Calculations on AgGaSeS in I212121 with PBE0 yield a calculated direct band gap of 2.292 eV. As measured, AgGaSeS (alloy, I-42d) has a band gap of 2.33 eV (nanostructure, UV-vis absorption edge extrapolation).
Calculations on trigonal Hf2O6Ti in P-3m1, #164 with DFT-LDA yield a calculated direct band gap of 1.950 eV.
Calculations on KAg2Cl3 in Immm (on the lattice of KNa2Cl3) with DFT (r2SCAN) yield a calculated direct band gap of 2.296 eV.
Calculations on orthorhombic scandium orthotantalate (ScTaO4) in Cmmm, #65 (keeping the VTaO4 lattice) with DFT (r2SCAN) yield a calculated direct band gap of 3.132 eV.
With HSE06@PBE, we obtain for trigonal In2SSe in P3m1, #156 a calculated direct band gap of 1.158 eV.
With r²SCAN+rVV10, we obtain for ScN in P63mc (on the lattice of InN) a calculated direct band gap of 3.275 eV. Measurements on unstrained ScN (rock-salt, Fm-3m) find a smallest direct gap of 2.1 eV.
Calculations on tetragonal N2Sr2Zn in I4/mmm, #139 with HSE06@PBE yield a calculated direct band gap of 1.764 eV.
Calculations on cubic caesium chloride (CsCl) in Fm-3m, #225 (keeping the RbCl lattice) with HSE06@PBE yield a calculated direct band gap of 6.222 eV. In the lab, unstrained CsCl (Pm-3m) shows a band gap of 8.3 eV.
With PBE0, we obtain for NaCl-type sodium iodide a calculated direct band gap of 5.451 eV. In the lab, it shows a band gap of 5.8 eV.
With hybrid DFT (HSE06), we obtain for thenardite (disodium sulfate) in Fddd, #70 (+4.5% (001) biaxial strain) a calculated direct band gap of 6.671 eV.
With HSEsol, we obtain for beta-copper monobromide in P6_3mc, #186 a calculated direct band gap of 2.041 eV. In experiments on CuBr (cubic, F-43m), the band gap is 2.94 eV (300 K, direct).
With DFT-LDA, we obtain for strontium acetylide-II in C2/c, #15 a calculated direct band gap of 2.241 eV.
With DFT (PBEsol), we obtain for tetragonal O8Si3Zr in P-4m2, #115 ((001) biaxial strain, ε∥ = +3%, ε⊥ = 0) a calculated direct band gap of 4.696 eV.
With HSE06@PBE, we obtain for Cd3ZnS2Se2 in Pm (+2.4% biaxial strain in the (001) plane) a calculated direct band gap of 1.645 eV.
Calculations on monoclinic Ge2HfO8Zr in C2/m, #12 with HSE06@PBE yield a calculated direct band gap of 3.142 eV.
Calculations on cubic magnesium monoxide (MgO) in F-43m, #216 with HSE06@PBE yield a calculated direct band gap of 5.211 eV. In experiments on MgO (rock-salt, Fm-3m), the band gap is 7.8 eV (approximate).
With DFT (PBEsol), we obtain for orthorhombic Cl2HNaZn in Pmmm, #47 (external pressure of 20 GPa) a calculated direct band gap of 3.387 eV.
With optB88-vdW, we obtain for tetragonal GeO3Ti in P4mm, #99 a calculated direct band gap of 2.835 eV.
Calculations on LaScAlN3 in P3m1 (on the lattice of YScAlN3) with DFT (r2SCAN) (remark: doubtful: the gap is so narrow that the bands may be crossed or inverted) yield a calculated direct band gap of 0.663 eV.
With hybrid DFT (HSE06), we obtain for calcite-type cobaltous carbonate (+3% uniaxial deformation along [0001]) a calculated direct band gap of 4.842 eV and a largest local magnetic moment (spin contribution) of 2.751 μ_B.
Calculations on rhombohedral Cd2SeTe4Zn3 in R3m, #160 (external pressure of 1 GPa) with SCAN yield a calculated direct band gap of 0.877 eV.
Calculations on rhombohedral cadmium aluminum oxide (CdAl2O4) in R3m, #160 with DFT (PBEsol) yield a calculated direct band gap of 2.543 eV.
Calculations on orthorhombic calcium carbonate (CaCO3) in Pnma, #62 (+0.8% (001) biaxial strain) with AM05 yield a calculated direct band gap of 4.776 eV.
Calculations on WMoS2Se2 in P-6m2 with GFN1-xTB (tight binding) (remark: doubtful: it relaxed to a cell whose proportions differ from the given one's by over 8%) yield a calculated direct band gap of 0.530 eV. When WMoS2Se2 (alloy, P63/mmc) is measured, the optical gap is 1.74 eV (nanostructure, UV-Vis absorbance).
Calculations on tetragonal AsGa2Sb in P-4m2, #115 with HSE06@PBE yield a calculated direct band gap of 0.891 eV. In the lab, GaAs0.5Sb0.5 (alloy, F-43m) shows a band gap of 0.81 eV.
With GW (G0W0@PBE), we obtain for zinc-blende ZnS in F-43m, #216 (+1.5% [111] uniaxial strain, lateral dimensions fixed) a calculated direct band gap of 3.229 eV. In experiments on unstrained ZnS (zincblende, F-43m), the band gap is 3.8 eV (direct).
With rev-vdW-DF2, we obtain for trigonal Ga4Se3Te in P3m1, #156 a calculated direct band gap of 0.346 eV.
With HSE06@PBE, we obtain for BaSnZr2O6 in Pmm2 (-1.2% biaxial strain in the (010) plane) a calculated direct band gap of 4.150 eV.
Calculations on Sr2ZrTiO6 in Amm2 with DFT (PBEsol) yield a calculated direct band gap of 3.135 eV.
With PBE+U, we obtain for monoclinic Cu2GeO2 in C2/c, #15 a calculated direct band gap of 1.792 eV.
With HSEsol, we obtain for monoclinic GeLa2O7Si in Cm, #8 a calculated direct band gap of 5.971 eV.
With GW (G0W0@LDA), we obtain for wurtzite gallium monophosphide in P6_3mc, #186 a calculated direct band gap of 2.139 eV. When GaP (wurtzite, P63mc) is measured, the band gap is 2.13 eV (nanostructure, 4 K).